Simulation summary

We ran HSE03 on AlGa4N2P3 (R3m) and found that its near-Fermi-level density of states (DOS, window half-width ≈ 0.4 eV) is 0.038 states/eV per atom. When Ba2Ru3O10 (P-1) is calculated with PBEsol, the near-Fermi-level density of states (DOS, window half-width ≈ 0.4 eV) is 0.580 states/eV per atom. When MoZr3HfC5 (R3m) is calculated with HSE06, the near-Fermi-level density of states (DOS, window half-width ≈ 0.4 eV) is 0.161 states/eV per atom. We ran MS1 on Zr substituting for Ti in TiAuAl2 (P4/mmm) (25% Zr) and found that its near-Fermi-level density of states (DOS, window half-width ≈ 0.4 eV) is 0.441 states/eV per atom. We ran HSE06 on a neutral germanium-on-silicon antisite defect in Ni4Sc3Ge2Si2 (Immm) (33-atom simulation cell) and found that its near-Fermi-level density of states (DOS, window half-width ≈ 0.4 eV) is 0.312 states/eV per atom. When a zirconium atom occupying a tantalum lattice site in Al3Mn4Ta (P4/mmm) (site fraction 1/4) is calculated with SOGGA, the near-Fermi-level density of states (DOS, window half-width ≈ 0.4 eV) is 0.896 states/eV per atom, the degree of spin polarisation around EF is -51.66 %, the net spin magnetization integrated over the cell is 26.25 μB and the maximum site-projected spin moment is 2.430 μB. We ran PBEsol on an isolated sheet of VZr2Te6 and found that its near-Fermi-level density of states (DOS, window half-width ≈ 0.4 eV) is 0.567 states/eV per atom, its degree of spin polarisation around EF is 34.88 % and its maximum site-projected spin moment is 1.310 μB. We ran LAK on PdAg2ScIn2 (I4/mmm) and found that its near-Fermi-level density of states (DOS, window half-width ≈ 0.4 eV) is 0.257 states/eV per atom. We ran r2SCAN on a molybdenum atom occupying a titanium lattice site in A15 PtTi3 (site fraction 1/24) and found that its near-Fermi-level density of states (DOS, window half-width ≈ 0.4 eV) is 1.082 states/eV per atom. When a gold atom occupying a nickel lattice site (site 2 of 3) in Ga2Ni3IrMn2 (P-4m2) (site fraction 1/12) is calculated with PBEsol, the near-Fermi-level density of states (DOS, window half-width ≈ 0.4 eV) is 0.579 states/eV per atom, the degree of spin polarisation around EF is 14.36 %, the net spin magnetization integrated over the cell is 31.74 μB and the maximum site-projected spin moment is 3.306 μB. We ran r2SCAN+rVV10 on a silicon atom occupying a cobalt lattice site in delafossite CoPdO2 (site fraction 1/7) and found that its near-Fermi-level density of states (DOS, window half-width ≈ 0.4 eV) is 0.310 states/eV per atom. When a neutral palladium-on-zinc antisite defect in ZnAuPd2 (P4/mmm) (32-atom simulation cell) is calculated with r2SCAN+SOC, the near-Fermi-level density of states (DOS, window half-width ≈ 0.4 eV) is 0.312 states/eV per atom. Experimentally, Co (cubic close-packed (fcc), nanocrystalline, Fm-3m) has an ordered moment of 1.8 μB (film, 21.6 nm, for Co, 300 K, SQUID magnetometry). When face-centered cubic Co is calculated with WC, the near-Fermi-level density of states (DOS, window half-width ≈ 0.4 eV) is 1.194 states/eV per atom, the degree of spin polarisation around EF is -61.67 % and the maximum site-projected spin moment is 1.622 μB. When a lead atom occupying an aluminum lattice site in Al2NbTi5C4 (P-3m1) (25% Pb doping) is calculated with PBEsol, the near-Fermi-level density of states (DOS, window half-width ≈ 0.4 eV) is 0.336 states/eV per atom. When a neutral titanium vacancy (next to 12 Fe, 3 Pt and 1 Ti) in PtFe8Ti3 (P3m1) (36-atom simulation cell) is calculated with r2SCAN+rVV10 (remark: doubtful), the near-Fermi-level density of states (DOS, window half-width ≈ 0.4 eV) is 0.682 states/eV per atom, the degree of spin polarisation around EF is -36.28 %, the net spin magnetization integrated over the cell is 49.98 μB and the maximum site-projected spin moment is 2.720 μB. When a neutral copper-on-manganese antisite defect in CuRh9Mn2 (P4/mmm) (48-atom simulation cell) is calculated with r2SCAN, the near-Fermi-level density of states (DOS, window half-width ≈ 0.4 eV) is 1.262 states/eV per atom, the degree of spin polarisation around EF is 30.93 %, the net spin magnetization integrated over the cell is 22.43 μB and the maximum site-projected spin moment is 3.837 μB. We ran r2SCAN on Au substituting for Ag (site 3 of 3) in AgAl (P3m1) (8.33% Au) and found that its near-Fermi-level density of states (DOS, window half-width ≈ 0.4 eV) is 0.266 states/eV per atom. We ran HSE06 on a neutral platinum self-interstitial in GaPt5P (P4/mmm) (28-atom simulation cell) and found that its near-Fermi-level density of states (DOS, window half-width ≈ 0.4 eV) is 0.230 states/eV per atom. When SnV2O6 (P-31m) is calculated with PBEsol+SOC, the near-Fermi-level density of states (DOS, window half-width ≈ 0.4 eV) is 0.488 states/eV per atom, the maximum site-projected spin moment is 0.866 μB and the maximum absolute local orbital moment is 0.020 μB. We ran HSE06 on InPd3 (Pm-3m) and found that its near-Fermi-level density of states (DOS, window half-width ≈ 0.4 eV) is 0.532 states/eV per atom. When Ba3Sr3AgZn2 (P31m) is calculated with PBEsol, the near-Fermi-level density of states (DOS, window half-width ≈ 0.4 eV) is 1.271 states/eV per atom. When a neutral zinc self-interstitial in Zn3AgBa2 (Fmmm) (24-atom simulation cell) is calculated with r2SCAN, the near-Fermi-level density of states (DOS, window half-width ≈ 0.4 eV) is 0.685 states/eV per atom. We ran HSE06 on W2Ir3Zn (P4/mmm) (remark: doubtful) and found that its near-Fermi-level density of states (DOS, window half-width ≈ 0.4 eV) is 0.334 states/eV per atom. When a neutral cobalt vacancy in CoIr2Mo (Amm2) (32-atom simulation cell) is calculated with HSE06, the near-Fermi-level density of states (DOS, window half-width ≈ 0.4 eV) is 0.425 states/eV per atom, the degree of spin polarisation around EF is 11.15 %, the net spin magnetization integrated over the cell is 11.69 μB and the maximum site-projected spin moment is 2.136 μB.